Computed values

Li3TaO4 (space group I4/mmm)
functional: DFT-PBE
calculated smallest direct gap: 1.613 eV
expt.: Li3TaO4 (alloy, Fm-3m): smallest direct gap = 4.95 eV (diffuse reflectance)